At the DFT-PBE level, CdMnO$_2$ [C2/m, monoclinic] (under uniaxial strain of +1.6% in the [100] direction) shows a unit cell dimension a of 5.751 angstrom, a lattice parameter b of 3.204 angstrom, a unit-cell parameter c of 5.769 angstrom, a density of 6.667 g/cc, a mean nearest-neighbour distance of 2.230 angstrom and a d$_{min}$(Cd–first shell) of 2.409 angstrom. At the DFT-PBE level, Ba$_4$SbNbS$_8$ [C2/m, monoclinic] (under uniaxial strain of +1.2% in the [010] direction) shows a unit cell dimension a of 16.55 angstrom, a lattice parameter b of 5.022 angstrom, a unit-cell parameter c of 10.02 angstrom, a density of 4.273 g/cc and a mean lateral strain ε$_{lat}$ of -0.248 %. According to DFT-PBEsol, Co2Ag3Cu [P2/m] (at 4.5 GPa) has a unit cell dimension a of 4.703 angstrom, a lattice parameter b of 2.632 angstrom, a unit-cell parameter c of 6.543 angstrom, a density of 10.37 g/cc, a mean nearest-neighbour distance of 2.567 angstrom and a d$_{min}$(Co–first shell) of 2.467 angstrom. At the DFT-PBEsol level, willemite-II silicon nitride [I-43d, cubic] (at 12 gigapascals) shows a unit cell dimension a of 6.365 angstrom, a density of 3.613 g/cc, a mean nearest-neighbour distance of 1.725 angstrom, a d$_{min}$(N–first shell) of 1.725 angstrom, a longest N–neighbour distance in the first coordination sphere of 1.725 angstrom and a dilatation ΔV/V of -4.188 %. Experiment gives Si3N4 (phase not stated) at ambient pressure a density of 3.18 g/cm³ (whiskers). At the DFT (r2SCAN) level, Pb$_2$SSe [P4/mmm, tetragonal] shows a unit cell dimension a of 4.300 angstrom, a unit-cell parameter c of 6.078 angstrom, a density of 7.763 g/cc and a mean nearest-neighbour distance of 3.039 angstrom. According to DFT-PBEsol, Sn3Ge3Si2 [P3m1] (+0.5% biaxial strain in the (11-20) plane) has a unit cell dimension a of 4.201 angstrom, a unit-cell parameter c of 13.87 angstrom, a density of 4.955 g/cc, a mean nearest-neighbour distance of 2.535 angstrom, a d$_{min}$(Si–first shell) of 2.380 angstrom and a longest Si–neighbour distance in the first coordination sphere of 2.587 angstrom. At the DFT (r2SCAN) level, SiGe [Imm2, orthorhombic] shows a unit cell dimension a of 3.925 angstrom, a lattice parameter b of 11.76 angstrom, a unit-cell parameter c of 5.543 angstrom, a density of 3.922 g/cc, a mean nearest-neighbour distance of 2.375 angstrom and a smallest separation between any silicon atom and another atom of 2.349 angstrom. According to DFT-PBEsol, LuNi2B2C [I4/mmm] has a unit cell dimension a of 3.429 angstrom, a unit-cell parameter c of 10.48 angstrom, a density of 8.782 g/cc and a mean nearest-neighbour distance of 1.834 angstrom. Measurements on it find a = 3.464, c = 10.631 Å (diffraction). At the DFT-PBE level, Fe$_2$Co$_2$Pd$_3$Ni [P2/m, monoclinic] ((001) biaxial strain, ε = +0.8%) shows a unit cell dimension a of 4.623 angstrom, a lattice parameter b of 2.666 angstrom, a unit-cell parameter c of 8.677 angstrom, a density of 9.581 g/cc, a mean nearest-neighbour distance of 2.581 angstrom and a d$_{min}$(Co–first shell) of 2.544 angstrom. At the DFT-PBEsol level, CrO6Te [P4cc] (at p = 2.5 GPa) shows a unit cell dimension a of 4.976 angstrom, a unit-cell parameter c of 7.701 angstrom, a density of 4.799 g/cc, a mean nearest-neighbour distance of 1.767 angstrom and an average distance from the Te site to its 5 nearest neighbors of 1.914 angstrom. According to DFT-PBEsol, V$_2$CoNiSi$_2$ [R3m, rhombohedral] has a unit cell dimension a of 3.811 angstrom, a unit-cell parameter c of 18.67 angstrom, a density of 5.849 g/cc and a mean nearest-neighbour distance of 2.317 angstrom. According to PBE+D3(BJ), CuInCl$_4$ [P2/m, monoclinic] (at 2 gigapascals) has a unit cell dimension a of 5.495 angstrom, a lattice parameter b of 3.684 angstrom, a unit-cell parameter c of 6.265 angstrom, a density of 4.193 g/cc, a mean nearest-neighbour distance of 2.497 angstrom and a d$_{min}$(Cu–first shell) of 2.507 angstrom. At the DFT-PBEsol level, CuNi2O4 [Fd-3m] shows a unit cell dimension a of 8.097 angstrom, a density of 6.130 g/cc and a mean nearest-neighbour distance of 1.923 angstrom. At the DFT-PBEsol level, a two-dimensional structure of GaAlO$_3$ shows a unit cell dimension a of 2.974 angstrom, a mean nearest-neighbour distance of 1.822 angstrom and a vertical distance between the top and bottom atoms of 4.418 angstrom. According to DFT-PBEsol, L12 TiCo3 [Pm-3m] has a unit cell dimension a of 3.543 angstrom, a density of 8.392 g/cc and a mean nearest-neighbour distance of 2.505 angstrom. In experiments on it, a = 3.612 Å (295 K). According to PBE+D3(BJ), selenium dioxide [Pmc2$_1$, orthorhombic] has a unit cell dimension a of 5.154 angstrom, a lattice parameter b of 4.551 angstrom, a unit-cell parameter c of 7.542 angstrom, a density of 4.166 g/cc, a mean nearest-neighbour distance of 1.705 angstrom and a d$_{min}$(Se–first shell) of 1.640 angstrom. Experimentally, SeO2 (selenolite, P42/mbc) has a density of 4.16 g/cm³ (calculated from X-ray cell). According to DFT-PBEsol, HfZrC$_2$ [P4/nmm, tetragonal] has a unit cell dimension a of 3.280 angstrom, a unit-cell parameter c of 9.276 angstrom, a density of 9.776 g/cc and a mean nearest-neighbour distance of 2.303 angstrom. At the DFT-PBEsol level, FeIr$_3$Sn$_4$ [R3, rhombohedral] ((0001) biaxial strain, ε = +1.6%) (remark: not the ground state) shows a unit cell dimension a of 7.385 angstrom, a unit-cell parameter c of 8.649 angstrom, a density of 13.51 g/cc, a mean nearest-neighbour distance of 2.655 angstrom, a d$_{min}$(Ir–first shell) of 2.658 angstrom and a longest Ir–neighbour distance in the first coordination sphere of 3.360 angstrom. At the DFT-PBEsol level, YSc2In3N6 [P3m1] (+1% biaxial strain in the (0001) plane) shows a unit cell dimension a of 3.328 angstrom, a unit-cell parameter c of 15.71 angstrom, a density of 6.690 g/cc, a mean nearest-neighbour distance of 2.315 angstrom, a d$_{min}$(Sc–first shell) of 2.269 angstrom and a longest Sc–neighbour distance in the first coordination sphere of 2.303 angstrom. According to DFT (r2SCAN), CsRbPtI$_6$ [F-43m, cubic] ((111) biaxial strain, ε = -2.4%) has a unit cell dimension a of 11.34 angstrom, a density of 5.351 g/cc, a mean nearest-neighbour distance of 2.975 angstrom, a d$_{min}$(Pt–first shell) of 2.693 angstrom, a longest Pt–neighbour distance in the first coordination sphere of 2.693 angstrom and a strain along the (111) plane normal of 1.377 %. At the DFT-PBEsol level, Li$_2$TaNbO$_6$ [R-3, rhombohedral] (under uniaxial strain of +1.5% in the [11-20] direction) shows a unit cell dimension a of 5.180 angstrom, a unit-cell parameter c of 13.66 angstrom, a density of 5.974 g/cc, a mean nearest-neighbour distance of 1.984 angstrom, a d$_{min}$(Nb–first shell) of 1.977 angstrom and a longest Nb–neighbour distance in the first coordination sphere of 1.988 angstrom. At the DFT (r2SCAN) level, a sheet of WMoTe4 shows a unit cell dimension a of 3.562 angstrom, a lattice parameter b of 6.170 angstrom, a mean nearest-neighbour distance of 2.727 angstrom, a vertical distance between the top and bottom atoms of 3.589 angstrom, a d$_{min}$(W–first shell) of 2.726 angstrom and a longest W–neighbour distance in the first coordination sphere of 2.729 angstrom. At the DFT-PBEsol level, Hf$_3$TiN$_4$ [R-3m, rhombohedral] ((0001) biaxial strain, ε = +3%) shows a unit cell dimension a of 3.230 angstrom, a unit-cell parameter c of 29.85 angstrom, a density of 11.81 g/cc, a mean nearest-neighbour distance of 2.233 angstrom, a d$_{min}$(Ti–first shell) of 2.207 angstrom and a longest Ti–neighbour distance in the first coordination sphere of 2.207 angstrom. According to DFT-PBEsol, Hf$_3$WO$_8$ [Pmmm, orthorhombic] has a unit cell dimension a of 3.538 angstrom, a lattice parameter b of 4.960 angstrom, a unit-cell parameter c of 7.088 angstrom, a density of 11.31 g/cc and a mean nearest-neighbour distance of 2.149 angstrom.